Crystal  Space group  Case  measured  Functional  Volume [Å³ per atom]
CH<sub>6</sub>BF<sub>4</sub>N<sub>3</sub>  R3m, rhombohedral  under 4 GPa  CH6BF4N3 (R3m) at ambient pressure: volume = 9.73 Å³/atom (diffraction)  HSE06+D3  7.7
Bi<sub>3</sub>SbSe<sub>3</sub>  P2<sub>1</sub>/m, monoclinic  -  -  HSE06  33.4